Q: What does r2SCAN+U give for tetragonal RhVO4 (P-421m, No. 113) (spin polarisation off)?
A: The average volume per atom is 10.1 Å3/atom.

Task: estimate the DFT-r2SCAN result for ScZr3 (Pm-3m).
Answer: average volume per atom 23.4 Å3/atom

Task: estimate the DFT-r2SCAN result for hexagonal MnCu3 (P63/mmc, No. 194).
Answer: average volume per atom 12.3 Å3/atom

Q: What does DFT-HSE06 give for rhombohedral SrLa2O4 (R-3m, No. 166)?
A: The average volume per atom is 19.9 Å3/atom.

Task: estimate the r2SCAN+rVV10 result for rhombohedral As3Se2 (R-3m, No. 166).
Answer: average volume per atom 22.4 Å3/atom

Task: estimate the DFT-r2SCAN result for cubic ScPdHg2 (Fm-3m, No. 225).
Answer: average volume per atom 18.9 Å3/atom

Task: estimate the r2SCAN+U result for monoclinic K5CaCu5O6 (C2/m, No. 12).
Answer: average volume per atom 18.1 Å3/atom

Q: What does r2SCAN+U give for Ni2Ga2Ge2O9 (P-3c1)?
A: The average volume per atom is 9.6 Å3/atom.

Q: What does r2SCAN+D4 give for rhombohedral As2TeSe2 (R-3m, No. 166)?
A: The average volume per atom is 24.8 Å3/atom.

Task: estimate the r2SCAN+rVV10 result for hexagonal Mo4BS8Cl3 (P-6, No. 174).
Answer: average volume per atom 21.1 Å3/atom

Task: estimate the r2SCAN+U result for triclinic MnNbBO5 (P-1, No. 2).
Answer: average volume per atom 10.9 Å3/atom

Q: What does DFT-r2SCAN give for cubic BaFeO3 (Pm-3m, No. 221)?
A: The average volume per atom is 12.2 Å3/atom.
In the lab, BaFeO3 (R3m) shows a volume of 13.08 Å³/atom (293 K, diffraction).

Q: What does DFT-HSE06 give for rhombohedral Mg2ZrTa2O9 (R-3c, No. 167)?
A: The average volume per atom is 11.6 Å3/atom.

Q: What does r2SCAN+rVV10 give for triclinic PbSiF6 (P-1, No. 2)?
A: The average volume per atom is 12.1 Å3/atom.

Q: What does DFT-r2SCAN give for tetragonal ScNb4C4N (P4/nmm, No. 129)?
A: The average volume per atom is 11.3 Å3/atom.

Q: What does DFT-r2SCAN give for hexagonal Ti2MoC2N (P63/mmc, No. 194)?
A: The average volume per atom is 9.9 Å3/atom.

Task: estimate the DFT-r2SCAN result for Pt5Ge2 (C2/c).
Answer: average volume per atom 16.2 Å3/atom

Task: estimate the r2SCAN+rVV10 result for monoclinic HfZrBr8 (P2, No. 3).
Answer: average volume per atom 31.9 Å3/atom

Q: What does DFT-HSE06 give for orthorhombic AgZn2O(BO3) (Pbca, No. 61)?
A: The average volume per atom is 13.5 Å3/atom.

Task: estimate the r2SCAN+D4 result for tetragonal Bi2Se2Cl7 (P4/n, No. 85).
Answer: average volume per atom 26.5 Å3/atom

Task: estimate the DFT-r2SCAN result for orthorhombic CaSiN2 (Pna21, No. 33).
Answer: average volume per atom 12.4 Å3/atom
As measured, CaSiN2 (Pbca) has a volume of 12.11 Å³/atom (150 K, diffraction).

Q: What does DFT-HSE06 give for AgPa3N4SeS (R3m)?
A: The average volume per atom is 17.4 Å3/atom.

Task: estimate the r2SCAN+rVV10 result for tetragonal Li7MgCu4Ge3Si (P-42m, No. 111).
Answer: average volume per atom 12.9 Å3/atom

Task: estimate the r2SCAN+rVV10 result for monoclinic Se8S (C2, No. 5).
Answer: average volume per atom 26.6 Å3/atom

Task: estimate the DFT-r2SCAN result for hexagonal TaWC2 (P63/mmc, No. 194).
Answer: average volume per atom 11.0 Å3/atom

Task: estimate the r2SCAN+rVV10 result for In2SbP (I-42d).
Answer: average volume per atom 29.7 Å3/atom

Q: What does DFT-r2SCAN give for trigonal La2HgO4 (P-3m1, No. 164)?
A: The average volume per atom is 18.8 Å3/atom.

Q: What does DFT-r2SCAN give for triclinic Mg2Ti8N11 (P-1, No. 2)?
A: The average volume per atom is 9.8 Å3/atom.

Task: estimate the DFT-r2SCAN result for tetragonal CsAl5S8 (I-4m2, No. 119).
Answer: average volume per atom 22.9 Å3/atom

Q: What does DFT-r2SCAN give for hexagonal NaNb2CO2 (P63/mmc, No. 194)?
A: The average volume per atom is 11.5 Å3/atom.

Task: estimate the DFT-r2SCAN result for cubic La3Co2Ga3O12 (Ia-3d, No. 230).
Answer: average volume per atom 12.3 Å3/atom

Task: estimate the r2SCAN+rVV10 result for orthorhombic OF2 (Imm2, No. 44).
Answer: average volume per atom 13.9 Å3/atom